Calculated properties

Formula, Symmetry, System, Functional, Remark, Result, measured
ordered Sc0.25In0.75N, No. 215, -, LDA, -, mean atomic volume 15 Å3/atom, -
L12 TiPd3, No. 221, -, LDA, -, lowest optical-branch frequency at the BZ center (negative for an imaginary mode) 147.0 1/cm, -
SrIn, No. 166, relaxed from R-3m, HSE12s, -, second-order elastic constant C13 15.26 GPa; second-order elastic constant C33 20.45 GPa; second-order elastic constant C44 25.12 GPa; Poisson's ratio from the Hill-averaged bulk and shear moduli 0.219; v_L (polycrystal) 3.029 km/s; shear sound speed (polycrystalline) 1.817 km/s, -
ordered Ba3ZnGa0.5In1.5, No. 71, -, HSE06, -, E_form -0.3 eV atom⁻¹, -
KNaPuCl6, No. 8, biaxially strained by +2% in the (001) plane, BEEF-vdW, -, largest single-site spin moment (m_max) 4.329 Bohr magnetons, -
ordered Mg2TeI1.5Br0.5, No. 8, -, r2SCAN+D3(BJ), -, E_form -1.3 eV atom⁻¹, -
Cd3Hg2ZnTe6, No. 156, -, HSE06, -, "calculated direct gap E_g,dir 0.754 eV", -
Ni2Ge, No. 189, -, PBEsol, doubtful, incompressibility 192 GPa, -
NbWCo3, No. 9, -, PBEsol, -, density ρ 11.95 g/cm^3; mean NN distance 2.371 angstrom; a 5.240 angstrom; b 8.200 angstrom; unit-cell edge length c 6.419 angstrom; angle β between the conventional lattice vectors a and c 113.9 deg, -
Fe6O, No. 162, -, PET-OMat-S (machine-learned potential), -, lowest optical-branch frequency at the BZ center (negative for an imaginary mode) 82.70 1/cm, -
C20H24N4O10, No. 2, -, HSE06+D3, doubtful, effective mass of electrons 5.22 m₀, -
MgCoNi3O8, No. 166, biaxially strained by +1.5% in the (11-20) plane, PET-OMAD-S (machine-learned potential), -, mean atomic volume 10 Å3/atom, -
C8H4Cl2N2, No. 15, -, r2SCAN+D3(BJ), -, mean atomic volume 12 Å3/atom, "volume 12.25 Å³/atom (120 K, diffraction)"
CaIr5, P6/mmm, -, BEEF-vdW, -, density of states N(E) averaged over approximately E_F ± 0.2 eV 1.479 states/eV per atom, -
BaNiPdP4, No. 119, -1.5% uniaxial strain parallel to [100], rev-vdW-DF2, -, density of states N(E) averaged over approximately E_F ± 0.2 eV 0.350 states/eV per atom, -
AgLiCdSiSe4, No. 82, -, vdW-DF3-opt1, -, mean atomic volume 24 Å3/atom, -
tetrataenite (FeNi), -, +1.2% uniaxial strain parallel to [001], PBEsol, -, mean atomic volume 11 Å3/atom, unstrained FeNi (P4/mmm): volume 11.49 Å³/atom (diffraction)
Ti3Ga3Al2, No. 47, -, PET-OMAD-S (machine-learned potential), -, E_form -0.5 eV atom⁻¹, -
Ca3MgMo4O16, C2, -, r2SCAN, doubtful: a label or description may not fit the structure that was computed, longest Mo–neighbour distance in the first coordination sphere 2.134 angstrom, -
Ga2In4P5As, No. 156, -, r2SCAN, -, mean atomic volume 24 Å3/atom, -
PuRu, No. 221, +2.4% uniaxial strain parallel to [110], HSE06, doubtful, calculated bandgap 0.0 eV, -
VCdBr4, No. 12, ferromagnetic alignment, LDA, -, largest single-site spin moment (m_max) 2.551 Bohr magnetons, -
Mg2Ti4CN, No. 164, -2% uniaxial strain parallel to [0001], rMS-RPBEl, -, mean atomic volume 15 Å3/atom, -
NbWGe2Si2, No. 12, pressure: 2.5 GPa, SCAN, -, density of states N(E) averaged over approximately E_F ± 0.2 eV 0.249 states/eV per atom, -
Sc5GaN6, No. 123, -, HSE06, -, calculated bandgap 1.1 eV, -
C22H18B2, No. 14, pressure: 2 GPa, r2SCAN+D3(BJ), -, effective mass of electrons 1.58 m₀, -
Co6AgRu2Al6, No. 69, -, LDA, -, magnetic moment 0.5 Bohr magnetons per atom, -
Ti6NiPt, Pm-3, -, r2SCAN, -, density ρ 7.309 g/cm^3; mean NN distance 2.518 angstrom; a 4.972 angstrom; avg. NN distance at the Ti site (14 neighbors) 2.889 angstrom, -
Cd3Hg3SSe5, No. 8, -, Stillinger-Weber (force field), without LO-TO splitting, highest-frequency Γ mode without LO–TO splitting 354 1/cm, -
Zr3PtNiZnAl3, P-6, -, mBEEF, -, E_form -0.8 eV atom⁻¹, -
Pb3ZnSSe3, No. 8, -, PBEsol, -, Debye temperature Θ_D from the average sound velocity 154.3 K; m_h* (harmonic average over directions) 0.314 m₀, -
C2H8N4O3, No. 14, pressure: 1 GPa, PET-OMat-S+D3(BJ) (machine-learned potential), without LO-TO splitting, highest-frequency Γ mode without LO–TO splitting 3442 1/cm, -